Compound  Symmetry  Case  Method  Result  experiment
Sr3Al2As4 (strontium aluminum arsenide)  No. 15  -  r2SCAN+rVV10  enthalpy of formation -1.17 eV/atom  -
CuNbO3 (copper niobium oxide)  No. 12  (110) facet  r2SCAN  valence band maximum below the vacuum level 6.37 eV  -
Ti2S (titanium sulfide)  No. 58  -  PBEsol  volume per atom 14.2 Å3/atom  volume = 14.72 Å³/atom (diffraction)
strontium thiogallate (SrGa2S4)  No. 66  -  r2SCAN  mass density 3.53 g/cm³; E_hull (compound itself excluded from the hull) 14 meV atom⁻¹; E_coh 4.10 eV/atom  -
Ge(SeO3)2  No. 14  -  r2SCAN  calculated energy band gap 4.74 eV  band gap = 5.27 eV (powder, optical diffuse reflectance)
CaSnI4  C2/m  -  phonons at Γ and the response to a field (r2SCAN+rVV10)  static dielectric constant εs (AMSET input) 13.2; effective polar optical phonon energy 17 meV  -
Sn3S2Br2  No. 12  -  optB86b-vdW  mass density 4.84 g/cm³; E_hull (compound itself excluded from the hull) 32 meV atom⁻¹  -
CoTi6N4 (cobalt titanium nitride)  No. 63  -  r2SCAN+rVV10  volume per atom 10.8 Å3/atom  -